Calculated properties

According to PET-OMat-S (machine-learned potential), the (10$\bar{1}$0) facet of LaNiZn in No. 189 (18.9 Å thick) has a surface energy of 1.02 J/m2.
At the SCAN level, diamond cubic Si in Fd-3m shows a calculated widest gap near the Fermi level of 0.866 eV and a calculated gap between filled and empty levels of 0.866 eV. As measured, it has a band gap of 1.14 eV (diamond).
According to DFT-PBE, a neutral O interstitial defect (O$_{i}$) in ordered Zr$_{0.5}$Ti$_{0.5}$N in No. 123 (simulation box of 32 atoms) has a largest shift of a host atom of 0.551 Å.
According to rev-vdW-DF2, a 2D slab of HfPtS$_2$Se$_2$ in No. 6 (2 ML) (remark: doubtful: the gap is so narrow that the bands may be inverted) has a hole mass (harmonic mean over directions) of 0.322 m_e.
According to PBE+rVV10L, the (110) facet of rock-salt NSc (9.5 Å thick) has an ionization energy of 3.41 eV.
According to DFT-HSE06, the (100) facet of InLi$_2$O$_4$Sc in No. 119 (10.6 Å thick) has a calculated smallest direct gap of 4.388 eV.
At the DFT-PBEsol level, Ge substituting for Sb in Hf6NiSb2 in P31m (1 in 6) shows a density of states within about 0.4 eV of the Fermi level of 0.671 states/eV per atom.
At the DFT-PBEsol level, the (100) surface of TiNbO4 in Cmmm (9.9 Å film) shows a surface energy of 0.95 J/m2.
According to rev-vdW-DF2, the (11-20) surface of Sn2SiGe3 in P3m1 (8.4 Å film, hydrogen-capped) has an electron affinity of 3.72 eV.
At the DFT-r2SCAN level, the (11-20) surface of InAlAsP in P3m1 (6.2 Å film) shows an ionization energy of 5.71 eV.
At the DFT-PBE level, anti-CdI2-type OTi$_2$ shows a lattice constant a of 2.980 Å, a lattice constant c of 4.808 Å, a density of 5.018 g/cm³, a mean distance to the nearest neighbour of 2.145 Å and a shortest distance between two atoms of 2.145 Å. Measurements on it find a = 2.96 Å (anti-CdI2 type, 298 K) and a density of 5 g/cm³ (hexagonal, X-ray density).
At the DFT-PBE level, a neutral In-on-Se antisite (InSe) in beta-InSe (32-atom simulation cell, Se-rich chemical potentials) (remark: doubtful: it includes the strain energy of another functional's geometry) shows a formation energy of 3.66 eV.
At the DFT-r2SCAN level, the (10$\bar{1}$0) facet of 1T-LiS$_2$Ti (14.7 Å thick) shows a work function of 4.62 eV.
At the AM05 level, the (0001) facet of ordered In$_{0.25}$Al$_{0.75}$ in No. 194 (12.8 Å thick) shows a density of states within about 0.2 eV of the Fermi level of 0.458 states/eV per atom.
According to DFT-PBE, the (11$\bar{2}$0) facet of HfN$_2$Nb in No. 187 (7.6 Å thick) has a density of states within about 0.2 eV of the Fermi level of 0.579 states/eV per atom.
At the DFT (LDA) level, B2 AlCo shows a density of states within about 0.4 eV of the Fermi level of 0.433 states/eV per atom.
According to DFT-HSE06, the (001) facet of O$_2$Ti-II in No. 60 (9.8 Å thick) has an electron affinity of 3.95 eV. In experiments on O2Ti (phase not stated), the electron affinity is 4.2 eV (approximate, solar cell photoanode).
According to DFT-PBE, the (110) facet of CoCuNi in No. 107 (8.7 Å thick) has a net magnetic moment of 0.79 μB/atom.
According to DFT-PBEsol, the (0001) facet of epsilon-In$_2$S$_3$ (6.0 Å thick) has a calculated band gap of 1.26 eV. Measurements on bulk In2S3 (β, I41/amd) find a band gap of 2.0 eV (direct).
At the DFT-r2SCAN level, a substitutional P impurity at the Ge site (PGe) in GeSi$_5$ in No. 36 (25% P doping) shows a calculated widest gap near the Fermi level of 0.200 eV and a calculated gap between filled and empty levels of 0.000 eV.
At the DFT-r2SCAN level, a substitutional Li impurity at the Zn site (LiZn) (site 1 of 4) in MgO$_3$Zn$_2$ in No. 8 (1 of 12 replaced) shows a calculated widest gap near the Fermi level of 2.385 eV and a calculated gap between filled and empty levels of 0.000 eV. When MgO3Zn2 (alloy, P63mc) is measured, the band gap is 3.99 eV (film, optical transmission).
At the optB86b-vdW level, GeBiSbTe₄ in R3m shows a hole mass (harmonic mean over directions) of 0.132 m_e.
According to DFT-PBE, ordered Al$_{0.75}$In$_{0.25}$N in No. 221 has an energy of mixing from AlN and InN in the Fm-3m structure of 264.7 meV/atom.
According to PBE+D3(BJ), a 2D slab of BiS$_3$Sb in No. 8 (3 ML) (remark: doubtful) has an ionization energy of 6.10 eV.